Simulation summary

HSE06 predicts that Ag$_{2}$MnSiSe$_{4}$ (space group Pc) has an energy of formation of -0.6 eV per atom. r²SCAN+rVV10 gives CuAlSeS (space group Pmm2) an energy of formation of -0.8 eV per atom. r²SCAN predicts that SrLaTe$_{2}$ (space group P$\bar{3}$m1) has an energy of formation of -1.9 eV per atom. r²SCAN+rVV10 gives Ag$_{2}$HgSnSe$_{2}$S$_{2}$ (space group Pc) an energy of formation of -0.3 eV per atom. r²SCAN gives MgO (space group Fm-3m) an energy of formation of -3.0 eV per atom. In the lab, it shows a formation enthalpy of -601.6 kJ/mol (298 K, microcrystal). r²SCAN predicts that Pd3CuH2 (space group Cmmm) has an energy of formation of -0.1 eV per atom. r²SCAN predicts that Sc4SiS3 (space group Cmmm) (no spin) has an energy of formation of -1.8 eV per atom. r²SCAN gives Y2CoC (space group Immm) an energy of formation of -0.3 eV per atom. r²SCAN gives Sc$_{5}$Te$_{4}$ (space group I4/m) an energy of formation of -1.1 eV per atom. r²SCAN+rVV10 gives Li$_{2}$CaI$_{4}$ (space group C2/m) an energy of formation of -1.6 eV per atom. r²SCAN gives Fe2Pt (space group I4/mmm) an energy of formation of -0.2 eV per atom. r²SCAN gives D019 WCo3 (space group P63/mmc) an energy of formation of 0.1 eV per atom. r²SCAN predicts that ScFe$_{8}$Ga$_{4}$ (space group I4/mmm) has an energy of formation of -0.1 eV per atom. r²SCAN gives B2 ScRu (space group Pm$\bar{3}$m) an energy of formation of -0.6 eV per atom. In the lab, it shows a formation enthalpy of -89 kJ/mol, or -0.461 eV per atom (give or take 0.023, by direct synthesis calorimetry). r²SCAN gives SrB$_{4}$O$_{7}$ (space group Pmn2$_{1}$) an energy of formation of -2.8 eV per atom. Measurements on it find a formation enthalpy of -3332.6 kJ/mol (orthorhombic, 298 K). r²SCAN+rVV10 gives Pb$_{5}$Bi$_{2}$S$_{8}$ (space group P$\bar{3}$m1) an energy of formation of -0.6 eV per atom. r²SCAN gives α-quartz GeO2 (space group P3121) an energy of formation of -1.8 eV per atom. In the lab, GeO2 (P3121) shows a formation enthalpy of -131.7 kcal/mol (quartz type). r²SCAN+U gives Cu2CoO4 (space group Fd-3m) an energy of formation of -0.8 eV per atom. r²SCAN gives LiIr$_{3}$ (space group P6$_{3}$/mmc) (nonmagnetic calculation) an energy of formation of 0.0 eV per atom. r²SCAN gives Ti$_{5}$Sb (space group C2/m) an energy of formation of -0.2 eV per atom. r²SCAN gives KIO$_{2}$F$_{2}$ (space group Pca2$_{1}$) an energy of formation of -1.6 eV per atom. As measured, it has a formation enthalpy of -876.6 kJ/mol (single crystal, 298 K). r²SCAN predicts that CoAsS (space group Pmn2$_{1}$) has an energy of formation of -0.5 eV per atom. r²SCAN predicts that ZrFe3Co3Ga6 (space group P-1) has an energy of formation of -0.3 eV per atom. r²SCAN gives Y2FeRh3 (space group P63/mmc) an energy of formation of -0.6 eV per atom. r²SCAN+rVV10 predicts that CrNb4S8 (space group P63/mmc) has an energy of formation of -1.3 eV per atom. r²SCAN gives Be$_{2}$SeS (space group P$\bar{4}$m2) an energy of formation of -1.1 eV per atom. r²SCAN gives LaB2C (space group R-3m) an energy of formation of -0.5 eV per atom. r²SCAN+U gives rhombohedral LaFeO3 (space group R-3c) an energy of formation of -2.8 eV per atom. As measured, LaFeO3 (Pnma) has a formation enthalpy of -1374 kJ/mol (298 K). r²SCAN predicts that WFe2 (space group I4/mmm) has an energy of formation of 0.1 eV per atom. r²SCAN+U gives CaV3O6 (space group C2) an energy of formation of -2.7 eV per atom. r²SCAN predicts that Rb$_{2}$Mg$_{3}$H$_{8}$ (space group R$\bar{3}$m) has an energy of formation of -0.3 eV per atom. r²SCAN predicts that NiCrTiS$_{4}$ (space group Imma) has an energy of formation of -1.1 eV per atom.